Calculated properties

LAK gives MgAgAs-type PtTiGe an E_f of -0.96 eV/atom.
DFT (PBEsol) gives K2ICl (#123) a volume of 37.7 Å³ per atom.
PET-OMat-S (machine-learned potential) predicts that Cu2ZnGe (#225) has an E_f of 0.09 eV/atom.
PET-OMat-S (machine-learned potential) gives CaSrO2 (#123) an alloy formation enthalpy from the Fm-3m parent compounds SrO and CaO of 48.31 meV atom⁻¹.
DFT (r2SCAN) predicts that LiAlSi (F-43m) has a calculated smallest direct gap of 1.968 eV.
DFT (r2SCAN) predicts that LiCu2Ge (Fm-3m) has an electronic DOS in a window of about ±0.2 eV centered on the Fermi energy of 0.226 states/eV per atom and an avg. Fermi velocity vF of 11.05 10⁵ m/s.
DFT (PBEsol) predicts that fcc Pt (under 6 GPa) has a total EPC strength λ of 0.511 and an electron MFP at 300 K of 6.369 nm. Experimentally, Pt (Fm-3m) at ambient pressure has an electron–phonon coupling constant of 0.6 (empirical, from tunnelling, Tc and specific heat).
HSE06@PBE predicts that LiN3 (#166) has a calculated E_gap of 4.89 eV.
PET-OMAD-S (machine-learned potential) gives BaSrF4 (P4/mmm) a compression modulus of 64 GPa.
DFT (PBEsol) predicts that B1 ScS (under 4 GPa) (remark: without LO-TO splitting) has a top zone-centre optical mode of 348 cm^-1.
MACE-MPA-0 (machine-learned potential) predicts that WGeC2 (R3m) has a volume of 12.4 Å³ per atom.
DFT (LDA) predicts that SnNi3 (#194) has a calculated E_gap of 0.00 eV. As measured, SnNi3 (P63/mmc) has a band gap of 0 eV (a metal, no gap).
LDA (VWN) predicts that RbCl (Pm-3m) (on the lattice of CsCl) has a calculated E_gap of 4.12 eV. In experiments on unstrained RbCl (Fm-3m), the band gap is 8.3 eV.
DFT (r2SCAN) gives hexagonal close-packed Ti (under 12 GPa) a frequency of the lowest Γ-point optical mode (negative values denote imaginary frequencies) of 145.0 cm^-1.
LDA (VWN) gives BAl2P2As (#119) a calculated E_gap of 0.56 eV.
DFT (LDA) gives BN (F-43m) (+2% biaxial strain in the (111) plane) a hole effective mass mh* harmonically averaged over directions of 0.566 m0, an elastic strain energy of 14.10 meV atom⁻¹ and an average in-plane stress (tensile positive) of 20.35 GPa.
PET-OMat-S (machine-learned potential) predicts that Al3TiCo (#156) has an E_f of -0.29 eV/atom.
rigid-ion Morse (force field) predicts that rock-salt MgO (+1.6% uniaxial strain parallel to [001]) has a volume of 9.6 Å³ per atom. Measurements on unstrained MgO (Fm-3m) find a volume of 9.35 Å³/atom (300 K, diffraction).
WC gives B2 AgMg (#221) an electronic DOS in a window of about ±0.2 eV centered on the Fermi energy of 0.279 states/eV per atom and an avg. Fermi velocity vF of 12.87 10⁵ m/s.
DFT (r2SCAN) predicts that YC6 (#221) (in the YB6 lattice) has an electronic DOS in a window of about ±0.2 eV centered on the Fermi energy of 0.290 states/eV per atom.
DFT (PBEsol) gives FeNbAs (#216) a compression modulus of 209 GPa.
DFT (LDA) gives hexagonal La2O3 (P-3m1) (at 2 GPa) a calculated smallest direct gap of 3.798 eV. As measured, La2O3 (C-form, Ia-3) has an optical gap of 5.6 eV (film, onset of strong absorption, UV absorption edge).
PBE+D4 predicts that α-Ca (+2% (111) biaxial strain, out-of-plane dimension fixed) (remark: doubtful) has an ab-plane unscreened plasma frequency of 4.235 eV.
DFT (PBEsol) predicts that Zn2SSe (#156) ((0001)-plane biaxial strain: -0.5%) has a compression modulus of 74 GPa.
GW (G0W0@PBE) gives AlAgS2 (#156) a calculated smallest direct gap of 2.915 eV. When AlAgS2 (I-42d) is measured, the band gap is 3.13 eV (single crystal, room-temperature gap).
DFT (PBEsol) gives rock-salt ScSb a volume of 24.5 Å³ per atom. In the lab, it shows a volume of 25.05 Å³/atom (diffraction).
DFT (r2SCAN) predicts that TaNbGe2 (P-6m2) has an electronic DOS in a window of about ±0.2 eV centered on the Fermi energy of 0.852 states/eV per atom, an avg. Fermi velocity vF of 3.887 10⁵ m/s, a direction-averaged Drude plasma frequency of 4.515 eV, an ab-plane unscreened plasma frequency of 3.936 eV, a Drude plasma frequency for light polarized along c of 5.492 eV and a ρ0λ averaged over transport directions of 11.40 10⁻¹⁶ Ω m².
DFT (PBE) gives Ag2CuCo (#225) a total magnetic moment per atom of 0.40 μB per atom.
DFT (PBEsol) gives T2-Al2MgC2 (#164) (-3% uniaxial strain parallel to [11-20]) an elastic strain energy of 8.625 meV atom⁻¹ and a σ_uniaxial (tensile > 0) of -8.186 GPa.
DFT (PBE) gives altaite (PbTe) a calculated E_gap of 0.78 eV. In experiments on PbTe (Fm-3m), the band gap is 0.32 eV (rock salt, 300 K, earlier experiment).
DFT (PBEsol) gives Ti2CuRh (#123) (in the RhCuAl2 lattice) (remark: doubtful) an avg. Fermi velocity vF of 2.532 10⁵ m/s.
DFT (PBEsol) gives B1 LiF (remark: doubtful) a κl,avg (300 K) of 14.37 W m-1 K-1 and an average κL at 300 K (isotopically pure) of 14.46 W m-1 K-1. Experimentally, LiF (Fm-3m) has a thermal conductivity of 11.3 W/(m K) (300 K).